First-principles data

Crystal; Symmetry; System; Method; Remark; Result
Ag₃Cu₃P₂S₈; P1, triclinic; -; r2SCAN; -; net spin moment 0.00 Bohr magnetons per atom
Mn₂Si₃; P4̄c2, tetragonal; (113) surface plane; r2SCAN; -; specific surface energy 1.50 J m⁻²
KSb₂Se₄; P1̄, triclinic; -; perturbation theory (r²SCAN); -; ε_∞ (AMSET input) 9.7
ScVCrGa; F4̄3m, cubic; -; r2SCAN; -; "largest atomic magnetic moment 3.55 μB; volume magnetization μ_0M 0.13 T; absolute spin polarisation at the Fermi level 79 %; E(lowest non-FM order) − E(FM) -327 meV per magnetic atom"
AsP; P6₃mc, hexagonal; -; r²SCAN+D4; -; bulk modulus 29 GPa
Th2Pt4InSn; P-3m1; -; r2SCAN; -; bulk modulus 148 GPa
lanthanum tantalate (LaTaO₄); Pbca, orthorhombic; -; r²SCANh; -; net spin moment 0.00 Bohr magnetons per atom
RbInAs4; C2; temperature: 600, bands: hse06, carriers: electrons, doping: 19; AMSET without the carriers' screening of phonons (r²SCAN's bands fitted to HSE06's, with spin-orbit coupling); -; "AMSET-predicted Seebeck coefficient α at 600 K for 10¹⁹ cm⁻³ electron doping -440 μV/K; maximum n-type power factor along the best axis at 600 K (AMSET) 18.2 μW/(cm K²); AMSET n-type PF_best/PF_worst at 600 K and the optimal doping for the best axis 2.1"
Mg₃VO₄; Pm3̄m, cubic; temperature: 300; Boltzmann equation in PET-OMat, on a structure that the potential relaxed and DFT didn't; without scattering by spins; "lattice thermal conductivity along the b axis at 300 K from the Boltzmann transport equation with a machine-learning potential 26.98 W/m-K; lattice contribution to the c-axis thermal conductivity at 300 K from Boltzmann transport theory with a machine learning potential (MLP) 26.98 W/m-K"
Al₄BCP; Imma, orthorhombic; -; r2SCAN; -; "R(58.4 nm) from TDDFT 8.2 %; R(30.4 nm) from TDDFT 0.28 %; TDDFT absorption depth at 58.4 nm 43.2 nm; TDDFT absorption depth at 30.4 nm 122.6 nm"
ScTi₂B₂N₂; R3̄m, rhombohedral; -; r2SCAN; -; E_form -1.62 eV atom⁻¹
CdPb2O; I4/mmm; -; r²SCAN+rVV10; -; volume 21.6 Å³ per atom
ZnFe₂S₃; Cmc2₁, orthorhombic; -; r2SCAN; -; "ρ 3.90 g cm⁻³; decomposition energy ΔE_d (compound minus competing phases) 58 meV per atom; atomization energy per atom 3.91 eV atom⁻¹"
ordered Cs₂Te₁.₅S₁.₅; P1, triclinic; -; DD-RSH-CAM with spin-orbit coupling; -; computed DD-RSH-CAM minimum direct gap minus fundamental gap 0.04 eV
Mn₂Ni₈Ga₃Al₂Si; R3̄m, rhombohedral; -; r2SCAN; -; E_form -0.46 eV atom⁻¹
Li7V2O6F3; Cmcm; -; r²SCAN+U; -; bulk modulus 83 GPa
Mg₄CrS₅; Cc, monoclinic; temperature: 300; HSE06; without scattering by spins; "highest principal lattice thermal conductivity at 300 K from the Peierls–Boltzmann equation with the HSE06 hybrid functional 6.57 W/m-K; average isotopically pure lattice thermal conductivity at 300 K (BTE, HSE06) 5.73 W/m-K; a-axis lattice thermal conductivity at 300 K (BTE, HSE06) 6.04 W/m-K; lattice thermal conductivity κ_b at 300 K from HSE06 BTE calculations 5.46 W/m-K; HSE06 lattice thermal conductivity κ_lat in the c direction at 300 K from the phonon Boltzmann equation 5.00 W/m-K"
Ni₂Be₃Si; R3̄m, rhombohedral; pH: 7; a Pourbaix diagram (r²SCAN, with tabulated energies of ions and oxides); -; "Gibbs free energy relative to the stable Pourbaix phases at 1.23 V and pH 7 4.99 eV atom⁻¹; proportion of atoms other than O and H forming aqueous or gaseous species at 1.23 V and pH 7 33 %; volume ratio of oxygen-containing solid products to the parent phase at pH 7 and 1.23 V 1.6"
AgBi₂Cu₃O₇; P2/m, monoclinic; -; r2SCAN; -; volume 13.2 Å³ per atom
AgThNTe; P4/nmm, tetragonal; -; MPB, on r²SCAN with the gap of HSE06; -; smallest centre-to-centre separation of a waveguide pair at λ = 633 nm 460 nm
Tl2HgS4; P212121; -; r²SCAN+rVV10; -; net spin moment 0.00 Bohr magnetons per atom
Li₂BC; P6̄m2, hexagonal; spin-orbit: if heavy; r2SCAN; -; 300 K resistivity of 8-nm-wide square nanowires from r2SCAN, corrected for spin-orbit interaction where applicable 14.5 μΩ cm
wilkmanite (trinickel tetraselenide); C2/m, monoclinic; (101) surface plane; r2SCAN; -; E_vac − E_F 5.32 eV
Ti₂VO₆; P4₂/mnm, tetragonal; -; r²SCAN+rVV10; -; volume 10.1 Å³ per atom
Cu₄Zn₃Al; Im3̄m, cubic; -; r2SCAN; -; "ρ 7.91 g cm⁻³; decomposition energy ΔE_d (compound minus competing phases) 16 meV per atom; atomization energy per atom 3.09 eV atom⁻¹; total density of states (TDOS) at E_F 0.22 per eV per atom"
Ba₂HgPdO₄; P4/mmm, tetragonal; -; r²SCAN+rVV10; -; volume 19.1 Å³ per atom
Au2Zn3; P-3m1; (10-10) surface; r²SCAN+rVV10; -; E_vac − E_F 4.21 eV
AlReO4; C2/m; -; r2SCAN; -; E_form -2.38 eV atom⁻¹
zirconium vanadate (ZrV₂O₇); R3̄, rhombohedral; -; a fit to the RPA's screening (on r²SCAN's bands); -; reciprocal screening length 1.13 Å⁻¹
ScGaO₃; P6₃cm, hexagonal; -; HSE06; -; "computed min. direct gap 5.11 eV; computed E_g (with SOC) 4.99 eV"
TiSe₃O₈; Ia3̄, cubic; -; r²SCAN+rVV10; -; net spin moment 0.00 Bohr magnetons per atom
Li18BeCl20; P-42m; -; r2SCAN; -; "G 9 GPa; Young's modulus 25 GPa"